Calculated properties

Q: What does PBEsol give for Sr3CaO4 (P-43m)?
A: The bulk elastic modulus is 69 GPa.

Task: estimate the M06-SX result for Ti4CN3 (Cmmm).
Answer: calculated bandgap energy 0.00 eV

Q: What does r2SCAN give for SnZn3Se2STe (Cm) (remark: doubtful)?
A: The directional harmonic mean hole mass ⟨1/mh*⟩⁻¹ is 0.648 m_0.

Q: What does rVV10 give for Ga2TeS (P63mc) ((0001) biaxial strain, ε = +1.6%)?
A: The volume per atom is 27.6 Å³ per atom.

Q: What does SevenNet-0 (machine-learned potential) give for Au3Pd2 (Immm)?
A: The bulk elastic modulus is 144 GPa.

Task: estimate the HSE06 result for LaGaO3 (P63/mmc).
Answer: calculated bandgap energy 4.31 eV
In the lab, LaGaO3 (Pnma) shows a band gap of 4.4 eV.

Q: What does r2SCAN give for HgSnAsSb (R3m)?
A: The ΔEf is 0.00 eV per atom.

Task: estimate the r2SCAN result for ScGe2 (Cmcm) (biaxially strained by +2% in the (001) plane, cell otherwise fixed).
Answer: density of states within about 0.2 eV of the Fermi energy 0.410 states/eV per atom, elastic strain energy 8.316 meV/atom and average in-plane normal stress (+ tensile, − compressive) 3.454 GPa